## In2Al3B3N8 in Pm, monoclinic
DFT-PBEsol results
volume: 9.6 Å³ per atom

## Hf5ScFeSb2 in Amm2, orthorhombic
MACE-MPA-0 (machine-learned potential) results
volume: 20.7 Å³ per atom

## rock-salt hafnium carbide in Fm-3m, cubic
AM05 results
volume: 12.2 Å³ per atom

## Nb3WS4Te4 in R3m
PBE+D3(BJ) results
volume: 21.6 Å³ per atom

## Al8P3As2Sb3 in Pm, monoclinic
DFT-PBEsol results
volume: 24.2 Å³ per atom

## β-silver telluride
DFT-PBEsol results
volume: 21.8 Å³ per atom
expt.: volume = 22.58 Å³/atom (295 K, diffraction)

## antiperovskite Sr3PbO
PBE+D3(BJ) results
volume: 27.3 Å³ per atom
expt.: volume = 27.32 Å³/atom (diffraction)

## Bi2O2BrCl in Imma, orthorhombic
MACE-MPA-0+D3(BJ) (machine-learned potential) results
volume: 19.8 Å³ per atom

## wurtzite cadmium sulphide
PET-OMAD-S+D3(BJ) (machine-learned potential) results
volume: 24.0 Å³ per atom
expt.: volume = 25.12 Å³/atom (diffraction)

## HfNbC2 in P-6m2, hexagonal
DFT-PBEsol results
volume: 11.6 Å³ per atom

## germanium phosphide in C2/m, monoclinic
PBE+D3(BJ) results
volume: 19.7 Å³ per atom
expt.: volume = 20.75 Å³/atom (90 K, diffraction)

## Mg5In in P-62m, hexagonal
DFT-PBE results
volume: 23.0 Å³ per atom

## barium hexafluorogermanate in R-3m, rhombohedral
PBE+D3 results
volume: 14.6 Å³ per atom
expt.: volume = 13.63 Å³/atom (diffraction)

## Au3Cd2 in C2/m, monoclinic
SevenNet-0 (machine-learned potential) results
volume: 19.2 Å³ per atom

## Bi3SbSTe5 in P1, triclinic
PBE+D3(BJ) results
volume: 32.2 Å³ per atom

## K4I2BrCl in I4/mmm, tetragonal
DFT-PBEsol results
volume: 33.5 Å³ per atom

## Ga2AlBN2P2 in Pm
DFT-PBEsol results
volume: 13.4 Å³ per atom

## TiTaSiGe in Cm, monoclinic
DFT-PBE results
volume: 16.1 Å³ per atom

## Al5PSb3As in Cm, monoclinic
DFT-PBEsol results
volume: 26.0 Å³ per atom

## B20 cobalt monosilicide
MACE-MPA-0 (machine-learned potential) results
volume: 10.7 Å³ per atom

## YScNb2O8 in P2
MACE-MPA-0 (machine-learned potential) results
volume: 12.7 Å³ per atom

## Cu3TeS3Cl in R3m, rhombohedral
AM05 results
volume: 19.8 Å³ per atom
expt.: volume = 20.25 Å³/atom (diffraction)

## rhombohedral bismuth telluride in R-3m, rhombohedral
rev-vdW-DF2 results
volume: 34.7 Å³ per atom
expt.: volume = 33.95 Å³/atom (diffraction)

## YLuAl2O6 in R3, rhombohedral
DFT-PBEsol results
volume: 11.1 Å³ per atom

## BaSr2CdFe2O6 in Cm, monoclinic
vdW-DF-cx results
volume: 14.5 Å³ per atom

## TiPdGe in P-62m, hexagonal
DFT-r2SCAN results
volume: 15.5 Å³ per atom
expt.: volume = 15.52 Å³/atom (293 K, diffraction)

## L12 PdCu3
DFT-PBE results
volume: 12.8 Å³ per atom
expt.: volume = 12.56 Å³/atom (diffraction)

## HfZr3O8 in I-42m
DFT-PBEsol results
volume: 11.0 Å³ per atom

## In2Ga2SbP3 in Fmm2
PET-MAD-S 1.6 (machine-learned potential) results
volume: 24.9 Å³ per atom

## Cs3HF2 in Immm
DFT (LDA) results
volume: 25.5 Å³ per atom

## Hf3N4 in Fd-3m
DFT-r2SCAN results
volume: 13.1 Å³ per atom
expt.: Hf3N4 (I-43d): volume = 10.75 Å³/atom (diffraction)

## Ti2HfCN2 in Immm
DFT-r2SCAN results
volume: 10.5 Å³ per atom